Within PET-OMat-S (machine-learned potential), NiAs-type NbS [P63/mmc] is found to have a volume of 15.7 Å³/atom. When it is measured, the volume is 15.42 Å³/atom (diffraction).
Within r2SCAN meta-GGA, a (100) slab of ordered PbS0.25Te0.75 [C2/m] (14.5 Å film) is found to have an electron affinity of 4.11 eV.
Within WC, arsenopyrite-type FeAsSe is found to have a calculated band gap of 0.45 eV. Experimentally, it has a band gap of 0.6 eV (Arrhenius slope of resistivity).
A Ga dopant on a Nb site in 2H-NbSe2 (1 in 8) was studied in r2SCAN+rVV10, where its density of states within about 0.4 eV of the Fermi level equals 0.453 states/eV per atom.
Within M05-2X, ordered Ga0.2Al0.8As0.4Sb0.6 [Cm] is found to have a calculated band gap of 2.89 eV.
A neutral Mg-on-Ga antisite in GaNiRuMg [F-43m] (32-atom cell) was studied in DFT-LDA, where its density of states within about 0.4 eV of the Fermi level equals 0.526 states/eV per atom.
Within r2SCAN+SOC, a Hf dopant on a Zr site (11-fold site) in Bi2Zr6As [P31m] (1 in 18) is found to have a density of states within about 0.4 eV of the Fermi level of 0.756 states/eV per atom.
The neutral O vacancy (site 3 of 4) in ordered Mg0.5Zn0.5O [Cmmm] (24-atom cell, from the pure elements) was studied in r2SCAN+D3(BJ)-ATM, where its formation energy equals 5.38 eV.
Within SevenNet-0 (machine-learned potential), a Sb dopant on a Nb site (site 1 of 3) in ordered Ta2.5Nb1.5CN [P3m1] (1 in 12) is found to have a substitution energy of 2.52 eV.
A (010) slab of Co3Fe2Mn [Cmmm] (4.0 Å film) was studied in PBEsol+DMFT, where its calculated band gap equals 0.00 eV.
GaAuNi2 [Pmma] was studied in r2SCAN meta-GGA, where its calculated band gap equals 0.00 eV.
A Ru dopant on a Fe site in FeLa2LiO6 [R-3] (1 in 4) was studied in mBEEF (remark: not the ground state), where its net spin moment of the cell equals 12 μB and its largest spin moment on one atom equals 2.457 μB.
Within r2SCAN meta-GGA, the neutral O vacancy (2-fold site) in V2MnBaK2O8 [P-3m1] (28-atom cell, from the pure elements) is found to have a formation energy of 5.43 eV.
Within r2SCAN meta-GGA, Ni4CoFe3 [R3m] is found to have a density of states within about 0.4 eV of the Fermi level of 0.872 states/eV per atom, a spin polarisation near the Fermi level of -69.27 % and a largest spin moment on one atom of 2.791 μB.
Cd2CaCs2S4 [C2/m] was studied in r2SCAN meta-GGA, where its hole mass (harmonic mean over directions) equals 0.940 m_e.
A Cr dopant on a Mn site in MnVZr2Ge2 [P-4m2] (1 in 4) was studied in r2SCAN+rVV10 (remark: doubtful: it includes the strain energy of another functional's geometry), where its substitution energy equals 0.31 eV.
Within r2SCAN meta-GGA, ordered Cs0.5Li0.5CuBr2 [I222] is found to have a calculated band gap of 2.63 eV.
Within r2SCAN meta-GGA, the neutral Sn vacancy (site 4 of 4) in Sn4GeSi9 [Cm] (42-atom cell) (remark: doubtful: a label or description may not fit the structure that was computed) is found to have a density of states within about 0.4 eV of the Fermi level of 0.152 states/eV per atom.
A (100) slab of AlCo2Zr2 [Immm] (4.0 Å film) was studied in HSE06 hybrid DFT (remark: doubtful), where its density of states within about 0.2 eV of the Fermi level equals 0.411 states/eV per atom.
In substituting for Si in Gd2Si2O7 [C2/m] (1 in 6) was studied in r2SCAN meta-GGA, where its net spin moment of the cell equals 41 μB and its largest spin moment on one atom equals 6.907 μB.
The (100) surface of YAuO [P4/nmm] (5.7 Å film) was studied in r2SCAN+rVV10, where its ionization energy equals 3.78 eV.
Neutral H in an interstitial position in PtIrSc2 [Cmmm] (32-atom cell) was studied in optPBE-vdW, where its density of states within about 0.4 eV of the Fermi level equals 0.523 states/eV per atom.
Within revTPSS, Ga2Ag2GeO6 [C2/m] is found to have a mean electron effective mass of 0.38 m_e.
A (010) slab of Ga2CaSr2Ge2 [Immm] (9.2 Å film) was studied in r2SCAN+SOC, where its calculated band gap equals 0.00 eV.